Simulation summary

At the G0W0+BSE level, magnesium carbodiimide in No. 166 shows a binding energy Eb of the lowest-energy direct exciton of 1.432 eV and an index of refraction n at a wavelength of 589 nm accounting for electron-hole attraction of 1.819.
According to HSE06+BSE, phosphorus(V) fluoride in No. 194 (at 1 gigapascals) has a binding energy Eb of the lowest-energy direct exciton of 3.658 eV, an E_opt (first bright exciton) of 7.384 eV and an index of refraction n at a wavelength of 589 nm accounting for electron-hole attraction of 1.405.
According to HSE06+BSE, Li2ZrO3 in C2/c has a binding energy Eb of the lowest-energy direct exciton of 1.317 eV, an E_opt (first bright exciton) of 5.067 eV and an index of refraction n at a wavelength of 589 nm accounting for electron-hole attraction of 1.941.
According to HSE06+BSE, AlScF6 in No. 225 (lattice parameters set to YAlF6 values) has a binding energy Eb of the lowest-energy direct exciton of 3.083 eV, an E_opt (first bright exciton) of 5.896 eV and an index of refraction n at a wavelength of 589 nm accounting for electron-hole attraction of 1.487.
At the G0W0+BSE level, gallium orthoniobate in No. 82 (uniaxial [110] strain of +1%) shows a binding energy Eb of the lowest-energy direct exciton of 2.542 eV, an E_opt (first bright exciton) of 5.254 eV and an index of refraction n at a wavelength of 589 nm accounting for electron-hole attraction of 1.635.
According to HSE06+BSE, LiNbO3-type magnesium metatitanate in No. 161 has a binding energy Eb of the lowest-energy direct exciton of 0.911 eV, an E_opt (first bright exciton) of 4.463 eV and an index of refraction n at a wavelength of 589 nm accounting for electron-hole attraction of 2.297. In the lab, MgTiO3 (geikielite (hexagonal), R-3) shows a refractive index of 2.19 (mean index).
At the HSE06+BSE level, lutetium orthoborate in No. 59 (remark: doubtful) shows a binding energy Eb of the lowest-energy direct exciton of 0.701 eV, an E_opt (first bright exciton) of 4.997 eV and an index of refraction n at a wavelength of 589 nm accounting for electron-hole attraction of 1.899.
At the HSE06+BSE level, KAlO2 in P-3m1 shows a binding energy Eb of the lowest-energy direct exciton of 0.710 eV, an E_opt (first bright exciton) of 5.800 eV and an index of refraction n at a wavelength of 589 nm accounting for electron-hole attraction of 1.790. Experimentally, KAlO2 (cubic, Fd-3m) has a refractive index of 1.603 (single crystal, at 589 nm).
According to HSE06+BSE, Zn2TiO4 in Fd-3m has a binding energy Eb of the lowest-energy direct exciton of 0.869 eV, an E_opt (first bright exciton) of 4.592 eV and an index of refraction n at a wavelength of 589 nm accounting for electron-hole attraction of 2.128. In the lab, it shows a refractive index of 2.17 (at 589 nm).
At the HSE06+BSE level, TlSrRbCl6 in No. 149 shows a binding energy Eb of the lowest-energy direct exciton of 2.012 eV and an E_opt (first bright exciton) of 2.353 eV.
According to HSE06+BSE, M'-type lutetium orthotantalate (lattice parameters set to InTaO4 values) (remark: doubtful) has a binding energy Eb of the lowest-energy direct exciton of 0.797 eV, an E_opt (first bright exciton) of 5.231 eV and an index of refraction n at a wavelength of 589 nm accounting for electron-hole attraction of 2.185.
At the HSE06+BSE level, wolframite-type magnesium molybdate ((001) biaxial strain, ε∥ = -3.6%, ε⊥ = 0) shows a binding energy Eb of the lowest-energy direct exciton of 0.697 eV, an E_opt (first bright exciton) of 3.435 eV and an index of refraction n at a wavelength of 589 nm accounting for electron-hole attraction of 2.405. Measurements on unstrained MgMoO4 (C2/m) find a refractive index of 1.83 (powder, at 589 nm, middle principal value, grain immersion in white light).
At the HSE06+BSE level, silicon dioxide in No. 5 (uniaxial [100] strain of +1.5%) shows a binding energy Eb of the lowest-energy direct exciton of 1.599 eV and an index of refraction n at a wavelength of 589 nm accounting for electron-hole attraction of 1.493. In experiments on unstrained SiO2 (amorphous), the refractive index is 1.46 (glass). In experiments on unstrained SiO2 (α-quartz, P3121), the exciton binding energy is 0.6 eV (single crystal, approximate, absorption edge minus first exciton peak).
According to HSE06+BSE, KMgPCl6 in P312 has a binding energy Eb of the lowest-energy direct exciton of 0.971 eV, an E_opt (first bright exciton) of 3.154 eV and an index of refraction n at a wavelength of 589 nm accounting for electron-hole attraction of 2.140.
At the HSE06+BSE level, beryllium difluoride in No. 122 shows a binding energy Eb of the lowest-energy direct exciton of 2.412 eV, an E_opt (first bright exciton) of 8.757 eV and an index of refraction n at a wavelength of 589 nm accounting for electron-hole attraction of 1.319. In experiments on BeF2 (amorphous, glass), the refractive index is 1.27 (at 589 nm).
According to HSE06+BSE, titania in No. 33 has a binding energy Eb of the lowest-energy direct exciton of 1.002 eV, an E_opt (first bright exciton) of 3.967 eV and an index of refraction n at a wavelength of 589 nm accounting for electron-hole attraction of 1.939. Experimentally, TiO2 (phase not stated) has a refractive index of 2.584 (single crystal). Experimentally, TiO2 (rutile, P42/mnm) has an exciton binding energy of 4 meV (1.6 K, approximate, 1s exciton peak below main edge, wavelength-modulated optical absorption).
At the HSE06+BSE level, delafossite silver aluminum oxide in No. 166 ((0001) biaxial strain, ε = -0.8%) shows a binding energy Eb of the lowest-energy direct exciton of 0.396 eV, an E_opt (first bright exciton) of 3.921 eV and an index of refraction n at a wavelength of 589 nm accounting for electron-hole attraction of 2.479.
At the HSE06+BSE level, ZrSnGe2O7 in No. 5 shows a binding energy Eb of the lowest-energy direct exciton of 0.509 eV, an E_opt (first bright exciton) of 3.643 eV and an index of refraction n at a wavelength of 589 nm accounting for electron-hole attraction of 2.264.
At the HSE06+BSE level, wolframite-type scandium orthotantalate ((010) biaxial strain, ε = +1.5%) shows a binding energy Eb of the lowest-energy direct exciton of 0.594 eV and an index of refraction n at a wavelength of 589 nm accounting for electron-hole attraction of 2.267.
At the HSE06+BSE level, YLi2O6I in No. 148 (at 16 gigapascals) shows a binding energy Eb of the lowest-energy direct exciton of 1.563 eV, an E_opt (first bright exciton) of 5.124 eV and an index of refraction n at a wavelength of 589 nm accounting for electron-hole attraction of 1.950.
According to HSE06+BSE, CsAgSiF6 in P312 has a binding energy Eb of the lowest-energy direct exciton of 3.171 eV.
At the HSE06+BSE level, wurtzite beryllia in No. 186 shows a binding energy Eb of the lowest-energy direct exciton of 0.661 eV, an E_opt (first bright exciton) of 8.861 eV and an index of refraction n at a wavelength of 589 nm accounting for electron-hole attraction of 1.792. Experiment gives BeO (P63mc) an exciton binding energy of 175 meV (wurtzite) and a refractive index of 1.719 (hexagonal, 293 K).
At the HSE06+BSE level, hafnium zirconate in No. 65 (at 9 gigapascals) shows a binding energy Eb of the lowest-energy direct exciton of 0.424 eV and an index of refraction n at a wavelength of 589 nm accounting for electron-hole attraction of 2.209.
At the HSE06+BSE level, YHBrI in No. 186 (uniaxial [0001] strain of +2%) shows a binding energy Eb of the lowest-energy direct exciton of 0.456 eV and an index of refraction n at a wavelength of 589 nm accounting for electron-hole attraction of 2.438.